Simulation summary

Compound; Space group; Case; Theory; Remark; Volume [Å³/atom]; expt.
yttrium chloride (YCl3); C2/m; -; DFT (LDA); -; 28.0; volume 31.05 Å³/atom (diffraction)
molybdenum platinum sulfide (MoPtS4); P-3m1; -; PBE+D3(BJ); -; 17.5; -
intermetallic Mg3Ir; P6_3/mmc; -; DFT (LDA); -; 16.6; volume 18.43 Å³/atom (diffraction)
cadmium sulfide (CdS); P6_3mc; -; Stillinger-Weber (force field); -; 24.8; CdS (F-43m): volume 24.81 Å³/atom (diffraction)
Ru2IrNiSi8; R3m; at 20 GPa; DFT-PBE; -; 13.4; -
AgInPBr; P2/m; -; DFT-r2SCAN; -; 22.7; -
Pr2CN2O2; P-3m1; +1.5% uniaxial strain along [11-20]; SevenNet-0 (machine-learned potential); -; 16.4; -
calcium scandium zirconium oxide (CaSc2ZrO6); I-42m; at 5 GPa; DFT-PBEsol; -; 11.7; -
manganese nickel tin germanide (Mn5NiSnGe); Amm2; -; MACE-MPA-0 (machine-learned potential); -; 13.3; -
iridium cobalt nickel silicide (IrCoNi2Si4); Pm; -; GFN1-xTB (tight binding); doubtful: it relaxed to a cell whose proportions differ from the given one's by over 8%; 13.8; -
Eu2Tl2In; Pbam; -; PBE+U; -; 33.4; -
ordered ZnIn0.5Al1.5O4; Cm; -; SevenNet-0 (machine-learned potential); -; 10.8; -
titanium bismuth sulfide (TiBi2S6); Fdd2; +0.75% biaxial strain parallel to (001); DFT (LDA); doubtful: it relaxed to a cell whose proportions differ from the given one's by over 8%; 28.0; -
ordered In0.75Ga0.25Se0.75S0.25; P3m1; +2.4% biaxial strain parallel to (0001); PET-OMat-S+D3(BJ) (machine-learned potential); -; 28.1; -
BN; Fmm2; +2.4% biaxial strain in the (010) plane; r2SCAN+rVV10; -; 9.3; unstrained BN (F-43m): volume 5.91 Å³/atom (diffraction)
PdPtGeSi; Pm; at 10 GPa; PET-OMat-S (machine-learned potential); -; 15.1; -
Cu3Au-type MnPt3; -; -; DFT (LDA); -; 14.1; volume 14.80 Å³/atom (diffraction)
intermetallic Fe12Pt3Pd; I4/mmm; uniaxial [001] strain of -1%; MACE-MPA-0 (machine-learned potential); -; 13.1; -
B20 NiSi; P213; +1.2% uniaxial strain along [001]; DFT-PBEsol; -; 11.2; unstrained NiSi (Pnma): volume 12.09 Å³/atom (diffraction)
intermetallic Ag3CuCo2Sn2; Amm2; uniaxial [100] strain of -3%; DFT-PBEsol; -; 15.4; -
intermetallic Hf2Au; I4/mmm; -; WC; -; 20.0; volume 20.19 Å³/atom (diffraction)
ordered W0.5Mo0.5OS; P-6m2; at 4 GPa; PBE+D3(BJ); -; 13.6; -
KNaSbNbO6; Pmmm; -; SevenNet-l3i5 (machine-learned potential); -; 12.9; -
ordered GaP0.2As0.6Sb0.2; R3m; -; DFT-PBEsol; -; 23.3; -